DFT results

At the PBEsol level, NbTaRb2O6 (Fm-3m) shows a Poisson's ratio (Hill average) of 0.230, a longitudinal speed of sound in a polycrystal of 7.276 km/s, a transverse speed of sound in a polycrystal of 4.308 km/s and an elastic Debye temperature of 603.2 K.
According to PET-OMAD-S (machine-learned potential), InZn5 (R32) has a bulk modulus of 66 GPa.
As measured, CdSe0.25S0.75 (alloy, P63mc) has a refractive index of 2.32 (film, transmission). According to PBEsol+D3(BJ), Cd4SeS3 (P-43m) (remark: doubtful) has a mean electronic relative permittivity of 7.388 and a long-wavelength refractive index (mean over directions) of 2.718.
At the MACE-MPA-0 (machine-learned potential) level, ZnMgGe2Sb4 (I-4) shows an elastic constant C44 of 15.49 GPa.
At the PBEsol level, Al2PAs (P-4m2) (uniaxially strained by +2% along [110]) (remark: doubtful) shows a static permittivity of 11.1.
At the GFN1-xTB (tight binding) level, rock-salt AgBr (Fm-3m) (-0.5% (111) biaxial strain) shows a lowest optical phonon at the zone centre (negative if imaginary) of 64.41 cm⁻¹.
According to r2SCAN, Cu2SrO3 (Cmmm) has a volume of 13.3 Å³ per atom.
According to r2SCAN, NiSr2TeO6 (I4/m) (uniaxially strained by +0.5% along [001]) (remark: not the ground state) has a net moment of 0.20 μB per atom.
In experiments on SnO2 (rutile, P42/mnm), the bulk modulus is 218 GPa (K' fixed at 7). At the PBEsol level, cubic fluorite SnO2 shows a bulk modulus of 196 GPa.
At the PET-MAD-S 1.6 (machine-learned potential) level, TaGe (F-43m) shows a volume of 24.5 Å³ per atom.
At the PBEsol level, VFe2Hf (Fm-3m) shows a density of states within about 0.2 eV of the Fermi level of 0.946 states/eV per atom, a mean Fermi velocity of 2.605 10⁵ m/s, a spin polarisation near the Fermi level of 60.15 %, a shear modulus (Hill average) of 58.94 GPa, a Young's modulus (Hill average) of 161.1 GPa and an elastic constant C11 of 314.1 GPa.
According to SevenNet-0+D3(BJ) (machine-learned potential), Ti2BiLiO6 (P4/mmm) has an elastic constant C44 of 47.96 GPa, a Poisson's ratio (Hill average) of 0.331, a longitudinal speed of sound in a polycrystal of 6.895 km/s, a transverse speed of sound in a polycrystal of 3.463 km/s and an elastic Debye temperature of 511.6 K.